1. GeO2, (001) film, ~7 Å thick, outermost Ge replaced by W: WC density of states within about 0.2 eV of the Fermi energy 0.287 states/eV per atom
2. TiSi2O6 (C222), neutral oxygen monovacancy (V(O)) (next to 1 Si and 1 Ti), periodic cell with 36 atoms: DFT-PBE average outward relaxation of the first-neighbor shell around the defect -0.261 angstrom, maximum host-atom displacement 0.345 angstrom
3. GaAl3Se2S2, sheet: PBE+D3(BJ) (remark: doubtful) electron affinity χ 3.73 eV
4. Cu6SeS5 (P3m1), neutral copper monovacancy (V(Cu)) (site 1 of 6), periodic cell with 36 atoms: DFT-r2SCAN density of states within about 0.4 eV of the Fermi energy 0.371 states/eV per atom
5. Co4Sb3AsS4 (R3): DFT-PBE (remark: doubtful: it includes the strain energy of another functional's geometry) ΔE_mix vs. P213 CoSbS and P213 CoAsS 16.86 meV per atom
6. Al4N3F3 (100) (C2), 16.4-Å-thick slab: PET-MAD-S 1.6 (machine-learned potential) E_surf 1.94 J m⁻²
7. Cd3CoS4 (Amm2): DFT-PBE maximum site-projected spin moment 2.340 μB
8. Al2Ru3Si (P-3m1): PW91 volume per atom 13.2 Å³/atom
9. Ga3AlAs2Bi2 (Pm): PET-OMat-S (machine-learned potential) VRH shear modulus G 25.44 GPa, E_Hill 64.37 GPa
10. MgO (Pm-3n): rigid-ion Morse (force field) volume per atom 15.0 Å³/atom; vs experiment: MgO (Fm-3m): volume 9.34 Å³/atom (diffraction)
11. FeB-type TiSi (Pnma), (100) surface, 9.8 Å film: DFT-PBE E_surf 2.32 J m⁻²
12. ZrNiP2 (100) (P4/nmm), 5.4-Å-thick slab: AM05 (remark: doubtful: it includes the strain energy of another functional's geometry) E_surf 1.90 J m⁻²
13. Hf3CN2 (Immm): SevenNet-l3i5 (machine-learned potential) VRH shear modulus G 134.2 GPa, E_Hill 339.6 GPa, Poisson's ratio ν_H in the Hill approximation 0.265, longitudinal wave velocity of the polycrystalline aggregate 5.614 km s⁻¹, polycrystalline shear wave velocity 3.176 km s⁻¹, Debye temperature from elastic wave velocities 459.8 K
14. Zn3Ge (100) (I4/mmm), 4.0-Å-thick slab: DFT-PBE workfunction 4.30 eV
15. ordered Cd0.2Zn0.8O (Cm): DFT-PBE lattice parameter a 5.761 angstrom, unit cell dimension b 3.326 angstrom, c-axis length 13.94 angstrom
16. ZrSnMg2O6 (I4/m): r2SCAN+rVV10 calculated band gap 2.85 eV
17. ZnCd2SeTe2 (11-20) (P3m1), 4.4-Å-thick slab: HSE06@PBE electron affinity χ 3.19 eV
18. HfSiC2 (11-20) (R3m), 6.6-Å-thick slab: DFT-PBE ionisation energy 3.78 eV
19. K4Na4O2ICl3 (Amm2): DFT (LDA) (remark: doubtful) orientationally averaged effective hole mass (harmonic average) 1.634 m₀
20. HfZr2TaS8, Sc substituting for Zr (site 1 of 2) in a sheet, 1 in 4: DFT-PBEsol substitution energy E_sub -0.39 eV
21. Y4As2S3 (P-6m2): SevenNet-l3i5 (machine-learned potential) VRH shear modulus G 23.15 GPa, E_Hill 62.45 GPa, elastic constant C11 102.7 GPa, elastic constant C12 66.62 GPa, elastic constant C13 40.31 GPa, elastic constant C33 119.9 GPa
22. ordered ZrS0.5Se1.5 (Cm), sheet, N = 2 layers: rev-vdW-DF2 (remark: doubtful) ionisation energy 5.81 eV
23. beta-Ga2O3 (C2/m), (100) surface, 17.9 Å film: DFT-r2SCAN E_surf 0.68 J m⁻²
24. orthorhombic NiGe (001) (Pnma), 5.8-Å-thick slab: DFT-PBE mean distance to the closest neighbouring atom 2.350 angstrom, film thickness t from the outermost nuclear positions 4.573 angstrom, shortest nearest-neighbor distance 2.333 angstrom
25. CuPt-ordered GaAlAs2 (R3m), (11-20) surface, 4.0 Å film: DFT-PBE (remark: doubtful: it includes the strain energy of another functional's geometry) E_surf 0.50 J m⁻²
26. ordered GaTe0.75Se0.25 (P3m1), gallium-site cadmium (Cd(Ga)) (site 3 of 4), 25% Cd doping: PBE+D3(BJ) calculated energy of the lowest unoccupied state relative to the highest occupied state 0.000 eV
27. NbTa2C3 (P-3m1): DFT-PBEsol heat of formation -0.67 eV per atom
28. CuAuHf2Si4 (P-4m2), copper-site silver (Ag(Cu)), 1 out of 4: DFT-PBEsol substitution energy E_sub 0.82 eV
29. SiMoN2H4 (Amm2): rev-vdW-DF2 calculated band gap 1.43 eV
30. In3Ag2 (P-3m1): MACE-MPA-0 (machine-learned potential) bulk modulus K 46 GPa
31. GaS (R-3m), sheet, N = 4 layers: HSE06@PBE calculated band gap 2.56 eV; vs experiment: GaS (3-layer polytype, R-3m): band gap 2.55 eV (film, room-temperature photoluminescence)
32. ordered Sn0.5Ge0.3Si0.2 (Cm): PET-MAD-S 1.6 (machine-learned potential) heat of formation 0.09 eV per atom